Computed values

* B2Al5As4P3 [No. 160]: HSE calculated VBM–CBM gap 1.27 eV
* MgCd4Zn3Se8 [No. 156]: GW (G₀W₀@PBE) calculated VBM–CBM gap 1.50 eV
* WZr2Mo2C5 [No. 160], fixed WTi2Mo2C5 cell: vdW-DF-cx calculated VBM–CBM gap 0.00 eV
* Sc2Co3Si [No. 194]: HSE12s calculated VBM–CBM gap 0.00 eV
* Mn5Si3 [No. 193], (0001) biaxial strain, ε = -1%: r²SCAN calculated VBM–CBM gap 0.00 eV [expt.: unstrained Mn5Si3 (P63/mcm): band gap = 0 eV (metallic, no gap)]
* Co2TaN3 [C2/m]: HSE calculated VBM–CBM gap 0.00 eV
* SrCaTeO5 [P1]: mBJ calculated VBM–CBM gap 3.75 eV
* SrCaIr3Rh [R-3m]: HSE calculated VBM–CBM gap 0.00 eV
* In2Ga5P7 [No. 160]: GGA-PBEsol calculated VBM–CBM gap 0.86 eV
* alpha-TeO2 [P41212]: SCAN+rVV10 calculated VBM–CBM gap 3.27 eV [expt.: optical gap = 3.69 eV (from a Tauc plot for an indirect gap, at room temperature, by diffuse reflectance, on a powder)]
* Ge2TeSe6 [C2/m], +1.6% biaxial strain in the (010) plane: r²SCAN+rVV10 calculated VBM–CBM gap 0.00 eV
* MgCuAgI4 [Aem2]: DD-r²SCANH calculated VBM–CBM gap 4.01 eV